DFT results

[HSE03] wurtzite zinc(II) sulfide (#186), -0.8% (0001) biaxial strain: theoretical Eg (direct) = 3.329 eV [experimental value: unstrained ZnS (2H, P63mc): band gap = 3.91 eV (2 K, gap at Gamma)]
[GW (G0W0@PBE)] rocksalt magnesium monosulfide (#225), at a pressure of 5 GPa: theoretical Eg (direct) = 5.759 eV
[HSE06] rutile MgF2 (P42/mnm), +1% uniaxial strain along [001]: theoretical Eg (direct) = 9.282 eV [experimental value: unstrained MgF2 (P42/mnm): band gap = 12.4 eV (reflectance)]
[PBE0@PBE] zincblende zinc monoxide, at a pressure of 3 GPa: theoretical Eg (direct) = 3.225 eV [experimental value: ZnO (zinc blende, F-43m) at ambient pressure: band gap = 3.27 eV]
[HSE06@PBE] Al3P2Sb (#119), -0.8% (001) biaxial strain: theoretical Eg (direct) = 1.839 eV
[HSE06@PBE] tetragonal lithium metaborate: theoretical Eg (direct) = 9.268 eV [experimental value: LiBO2 (P21/c): optical gap = 7.56 eV (vacuum-UV transmission cutoff)]
[PBEsol] rock-salt LiBr (Fm-3m): theoretical Eg (direct) = 4.998 eV [experimental value: band gap = 7.6 eV (NaCl structure)]
[HSE06] rock-salt SrS (Fm-3m), at 8 GPa: theoretical Eg (direct) = 3.631 eV [experimental value: SrS (NaCl type, Fm-3m) at ambient pressure: smallest direct gap = 4.83 eV (single crystal, 2 K, direct gap at X point)]
[HSE06@PBE] HgSrO2 (#166): theoretical Eg (direct) = 4.391 eV
[LDA] AlSc2N3 (#139) (remark: doubtful: the gap is so narrow that the bands may be crossed or inverted): theoretical Eg (direct) = 0.182 eV
[HSE06@PBE] CsBr2F (P4/mmm): theoretical Eg (direct) = 3.155 eV
[GW (G0W0@PBE)] half-Heusler NiTiSi: theoretical Eg (direct) = 2.155 eV